Computed values

[r²SCAN] barium titanium oxide (Ba4Ti3O10) (Fmm2, orthorhombic): V/N = 14.0 A^3/atom
[r²SCAN] K2Li(SCN)3 (Pna21): V/N = 20.4 A^3/atom
[r²SCAN+rVV10] sodium titanium nickel hydride (Na2TiNiH6) (P4/mmm, tetragonal): V/N = 9.2 A^3/atom
[GGA-PBE] Yb-Ag compound YbAg4 (Pnma, orthorhombic): V/N = 20.9 A^3/atom
[r²SCAN+rVV10] BaCO3 (R-3c, rhombohedral): V/N = 16.8 A^3/atom [experimental value: BaCO3 (Pnma): volume 15.19 Å³/atom (diffraction)]
[r²SCAN] LiAsF6 (Fm-3m): V/N = 13.2 A^3/atom
[r²SCAN] potassium vanadium tungsten oxide (KVW2O9) (Cmm2, orthorhombic): V/N = 13.8 A^3/atom
[r²SCAN+rVV10] AgTaOCl4 (C2): V/N = 22.3 A^3/atom
[r²SCAN+rVV10] calcium cadmium arsenide (Ca2CdAs2) (Cmc2_1, orthorhombic): V/N = 25.1 A^3/atom [experimental value: volume 25.44 Å³/atom (296 K, diffraction)]
[r²SCAN+rVV10] ZrSF2 (C2/m, monoclinic): V/N = 16.7 A^3/atom
[r²SCAN] potassium aluminum vanadium oxide (K3Al2V3O12) (Ia-3d, cubic): V/N = 12.3 A^3/atom
[r²SCAN] stannite Cu2ZnSiTe4 (I-42m): V/N = 26.6 A^3/atom
[r²SCAN+rVV10] AgAlGeSe4 (I-4, tetragonal): V/N = 25.4 A^3/atom
[r²SCAN+rVV10] potassium plutonium chloride (K2PuCl6) (C2/m, monoclinic): V/N = 29.2 A^3/atom [experimental value: volume 31.14 Å³/atom (diffraction)]
[r²SCAN] Nb2AlC MAX phase (P63/mmc): V/N = 14.6 A^3/atom
[GGA-PBEsol] BaSn3Sb4 (Pm-3m): V/N = 31.6 A^3/atom
[r²SCAN] CsSbN2 (C2/c, monoclinic): V/N = 27.1 A^3/atom
[rev-vdW-DF2] Ag2SeO3 (P3, trigonal): V/N = 15.5 A^3/atom [experimental value: Ag2SeO3 (P21/c): volume 14.53 Å³/atom (diffraction)]
[r²SCAN] strontium lanthanum iridium nitride (SrLaIrN2) (I4mm, tetragonal): V/N = 18.3 A^3/atom
[r²SCAN] MgZrIr2 (Fm-3m): V/N = 16.3 A^3/atom
[r²SCAN] nickel beryllium hydride (Ni2BeH) (I-4m2, tetragonal): V/N = 7.7 A^3/atom
[r²SCAN+rVV10] PtTeI (Pmmn, orthorhombic): V/N = 28.8 A^3/atom
[r²SCAN+rVV10] Cs2NaBAs2 (Immm): V/N = 34.7 A^3/atom
[HSE] Cu2ZnGeO4 (C222, orthorhombic): V/N = 14.1 A^3/atom
[r²SCAN] Li2MgPdO3 (Pmm2): V/N = 10.6 A^3/atom
[r²SCAN] Mg-Au-Ga compound MgAu2Ga (P6_3/mmc, hexagonal): V/N = 18.1 A^3/atom [experimental value: volume 17.91 Å³/atom (297 K, diffraction)]
[GGA-PBEsol] Sr-Ac-In compound SrAcIn (I4mm, tetragonal): V/N = 37.8 A^3/atom
[r²SCAN] rubidium calcium rhodium hydride (RbCaRhH6) (F-43m, cubic): V/N = 12.8 A^3/atom
[r²SCAN+rVV10] Bi2InS4Cl (C2/m, monoclinic): V/N = 23.2 A^3/atom
[r²SCAN] BeSiP2 (I-42d): V/N = 16.7 A^3/atom
[HSE06+D3] Pd3P2S8 (P-3m1, trigonal): V/N = 21.8 A^3/atom [experimental value: volume 22.54 Å³/atom (diffraction)]
[HSE] RbBeAs (C2/m): V/N = 26.7 A^3/atom